Computed values

C$_4$TaTi$_4$ (space group I4/m, #87) | r²SCAN | volume 11 Å³/atom
TiO2 (space group R3m) | r2SCAN+D3(BJ) | volume 11 Å³/atom; vs observed: TiO2 (P42/mnm): volume 10.38 Å³/atom (diffraction)
C$_4$Si$_3$Ti (space group Amm2, #38), +1.5% strain applied along the [010] axis | r²SCAN | volume 11 Å³/atom
HgSeSn (space group P3m1, #156) | HSE | volume 30 Å³/atom
S$_5$Ta$_2$ (space group Cmmm, #65) | optB86b-vdW | volume 24 Å³/atom
Zn2HgSe2Te (space group Cm) | DFT-LDA | volume 26 Å³/atom
ordered Mo$_{0.25}$W$_{0.75}$O$_3$ (space group Pm, #6), ε$_{biax}$ = -0.8% in the (001) plane | r²SCAN | volume 14 Å³/atom
Fr$_4$Na$_4$SeTe$_3$ (space group I4mm, #107), +3% strain applied along the [110] axis | r²SCAN | volume 41 Å³/atom
AsCuFSr (space group P4/nmm, #129) | HSEsol | volume 18 Å³/atom
Mg3Cd (space group Fm-3m) | HSE | volume 22 Å³/atom
CdSe$_2$Te$_2$Zn$_3$ (space group R3m, #160), +2.25% strain applied along the [11$\bar{2}$0] axis | WC | volume 27 Å³/atom
NbRh$_2$Ti$_5$ (space group P$\bar{4}$m2, #115) | r²SCAN | volume 16 Å³/atom
InMg$_2$N (space group R$\bar{3}$m, #166) | GGA-PBEsol | volume 17 Å³/atom
ZnHfSb (space group P4/nmm) | r²SCAN | volume 21 Å³/atom
BaAg2SiS3Se (space group P1) | optPBE-vdW | volume 25 Å³/atom
As$_4$Ga$_2$In$_5$Sb$_3$ (space group R3m, #160) | r²SCAN | volume 30 Å³/atom
GeMg$_2$SiSr$_2$ (space group P4mm, #99) | DFT-LDA | volume 25 Å³/atom
Cd$_2$InLiSeTe$_3$ (space group Cm, #8) | HSE | volume 32 Å³/atom
AlNb (space group Cmmm, #65) | GGA-PBEsol | volume 16 Å³/atom
O$_{12}$SeTe$_3$ (space group P2, #3) | GGA-PBEsol | volume 12 Å³/atom
ordered Si$_{0.5}$Ge$_{0.5}$ (space group Imm2, #44), pressure: 2 GPa | GGA-PBEsol | volume 22 Å³/atom
Ag$_6$S$_6$Te (space group R$\bar{3}$m, #166) | HISS | volume 21 Å³/atom
Ni$_6$SnTa (space group P4/mmm, #123), ε$_{biax}$ = -1% in the (110) plane | PET-OMat-S (machine-learned potential) | volume 12 Å³/atom
BeCdO$_2$ (space group I$\bar{4}$2d, #122), pressure: 12 GPa | r²SCAN | volume 10 Å³/atom
GaO$_6$SbSr$_2$ (space group I4/m, #87) | MACE-MPA-0 (machine-learned potential) | volume 13 Å³/atom
AlMoNSi (space group P6$_3$mc, #186) | MACE-MPA-0 (machine-learned potential) | volume 12 Å³/atom
CuAlS2 (space group P-4m2), at 3 GPa | PET-MAD-S 1.6+D3(BJ) (machine-learned potential) | volume 17 Å³/atom; vs observed: CuAlS2 (I-42d) at ambient pressure: volume 18.38 Å³/atom (diffraction)
LuSbSe (space group I4/mmm) | HSE | volume 24 Å³/atom
Ge$_3$NiPd$_2$Ti$_3$ (space group Amm2, #38) | GGA-PBEsol | volume 15 Å³/atom
CdSb$_2$Sn (space group I$\bar{4}$2d, #122), ε$_{biax}$ = +2.4% in the (100) plane | r2SCAN+rVV10 | volume 35 Å³/atom
Heusler Cu$_2$InZr, pressure: 6 GPa | DFT-LDA | volume 15 Å³/atom; vs observed: Cu2InZr (Fm-3m) at ambient pressure: volume 16.15 Å³/atom (diffraction)
AlCuRu (space group P$\bar{3}$m1, #164) | r2SCAN-L | volume 13 Å³/atom